At the B3LYP level, PdMg26Se27 [Fm-3m, no. 225] shows a formation energy of -1.40 eV per atom.
At the r2SCAN+rVV10 level, Th6Mn23-type Co23Hf6 shows a bulk modulus of 187 GPa.
At the r2SCAN level, Mg3SeS2 [P-3m1, no. 164] shows a net magnetic moment of 0.00 μB per atom.
According to r2SCAN, Ca3MgO4 [Pm-3m] has a volume of 12.9 Å³ per atom.
According to r2SCAN, Ga16Co3Gd4 [P4/mmm, no. 123] has a volume of 17.3 Å³ per atom.
At the r2SCAN level, Ti3Pt7 [C2/m] shows a shear modulus of 102 GPa and a Young's modulus of 268 GPa.
At the r2SCAN level, Sr5Nb5O17 [Pnnm] shows a surface energy of the lowest termination of the easiest face of 0.48 J/m² and a work function of the lowest termination of the easiest face of 3.55 eV.
According to r2SCAN, PdF3 [P321, no. 150] has an elongation of the equilibrium shape of 1, a flatness of the equilibrium shape of 1.09, a share of the equilibrium shape on its main form of face of 53 %, a mean surface energy of the equilibrium shape of 0.408 J/m², a formation energy of a 5 nm particle of -1.365 eV per atom and a sphericity of the equilibrium shape of 0.89.
According to HSE06, W2CuBiO8 [P-1, no. 2] has a volume of 13.5 Å³ per atom. In the lab, W2CuBiO8 (P1) shows a volume of 13.12 Å³/atom (diffraction).
According to r2SCAN+rVV10, Sn2CdAs2 [R-3m, no. 166] has a net magnetic moment of 0.00 μB per atom.
According to r2SCAN, Al3Mn4Ti2 [I4/mmm, no. 139] has a density of 4.97 g/cm³, an energy above competing phases of 79 meV/atom, a cohesive energy of 3.93 eV/atom and a states at Fermi level of 0.51 per eV per atom.
According to r2SCAN+rVV10, Be3Hg12Se15S [P1, no. 1] (non-spin-polarized) has a formation energy of -0.31 eV per atom.